{"formula": "ordered Sn0.125Ge0.875", "sg": "P-43m, #215", "xc": "GFN1-xTB (tight binding)", "volume per atom [Å³ per atom]": 25.2}
{"formula": "Sc2O3 (scandium sesquioxide)", "sg": "R-3c, #167", "measured": "Sc2O3 (Ia-3): volume = 11.92 Å³/atom (diffraction)", "xc": "PET-OMat-S (machine-learned potential)", "volume per atom [Å³ per atom]": 12.0}
{"formula": "ordered Si1.5Ge0.5C", "sg": "P3m1, #156", "xc": "DFT-LDA", "volume per atom [Å³ per atom]": 12.8}
{"formula": "cubic double perovskite Ba2BiTaO6", "case": "uniaxial strain ε = -2% along [001]", "xc": "PET-OMat-S (machine-learned potential)", "volume per atom [Å³ per atom]": 16.2}